Simulation summary

Tb$_{2}$TeS$_{2}$ (Immm)
functional: HSE
remark: 4f levels left out
calculated minimum vertical gap between the valence and conduction bands: 2.88 eV
calculated E$_{g}$^SOC: 2.37 eV
calculated direct gap E$_{g}$,dir with spin-orbit coupling included: 2.80 eV

Y(SeO3)F (P21/c)
functional: HSE
calculated minimum vertical gap between the valence and conduction bands: 6.01 eV
calculated E$_{g}$^SOC: 5.81 eV

RbNbH2Cl8 (P-1)
functional: HSE
calculated minimum vertical gap between the valence and conduction bands: 3.47 eV
calculated E$_{g}$^SOC: 3.40 eV

LiIrF$_{5}$ (C2/c)
functional: HSE
calculated minimum vertical gap between the valence and conduction bands: 2.31 eV

CaSn(BO3)2 (R-3)
functional: GW (G0W0 from r2SCAN)
calculated minimum vertical gap between the valence and conduction bands: 7.38 eV
quasiparticle weight at the valence band maximum: 0.79
QP weight at the CBM: 0.85
calculated E$_{g}$^SOC: 7.03 eV
calculated direct gap E$_{g}$,dir with spin-orbit coupling included: 7.37 eV

Ca$_{3}$Si$_{2}$As$_{4}$ (C2/c)
functional: r²SCAN
calculated minimum vertical gap between the valence and conduction bands: 1.13 eV

Ca$_{2}$ZnAs$_{2}$ (Cmc2$_{1}$)
functional: HSE
calculated minimum vertical gap between the valence and conduction bands: 1.64 eV
calculated E$_{g}$^SOC: 1.50 eV

Ca$_{3}$Mn$_{2}$O$_{7}$ (I4/mmm)
functional: GW (G0W0 from r2SCAN)
calculated minimum vertical gap between the valence and conduction bands: 2.90 eV
calculated E$_{g}$^SOC: 2.89 eV
quasiparticle weight at the valence band maximum: 0.70
QP weight at the CBM: 0.70
experiment: Ca3Mn2O7 (Cmc21): band gap = 1.29 eV (polycrystal, 295 K, diffuse reflectance)

monoclinic NaLiHgSe2 (C2/m, No. 12)
functional: r2SCAN+rVV10
calculated minimum vertical gap between the valence and conduction bands: 1.01 eV
calculated E$_{g}$^SOC: 0.98 eV

Ba2GdRuO6 (Fm-3m)
functional: r²SCAN
calculated minimum vertical gap between the valence and conduction bands: 1.06 eV

potassium tetrachlorocobaltate(II) (K$_{2}$CoCl$_{4}$) (P2$_{1}$/c)
functional: r2SCAN+U+rVV10
calculated minimum vertical gap between the valence and conduction bands: 3.71 eV

Pa$_{2}$NpO$_{7}$ (R$\bar{3}$m)
functional: r²SCAN
calculated minimum vertical gap between the valence and conduction bands: 1.14 eV
calculated E$_{g}$^SOC: 1.09 eV

K$_{7}$Au$_{3}$O$_{2}$ (I4/mmm)
functional: HSE
calculated minimum vertical gap between the valence and conduction bands: 1.64 eV
calculated E$_{g}$^SOC: 1.51 eV
calculated direct gap E$_{g}$,dir with spin-orbit coupling included: 1.59 eV

KSrRhCl$_{6}$ (P$\bar{3}$1c)
functional: r2SCAN+rVV10
calculated minimum vertical gap between the valence and conduction bands: 2.28 eV

Rb$_{2}$ThO$_{3}$ (C2/m)
functional: r²SCAN
calculated minimum vertical gap between the valence and conduction bands: 4.01 eV
calculated E$_{g}$^SOC: 3.83 eV

YBO3 (Ama2)
functional: HSE
calculated minimum vertical gap between the valence and conduction bands: 6.90 eV
calculated E$_{g}$^SOC: 6.36 eV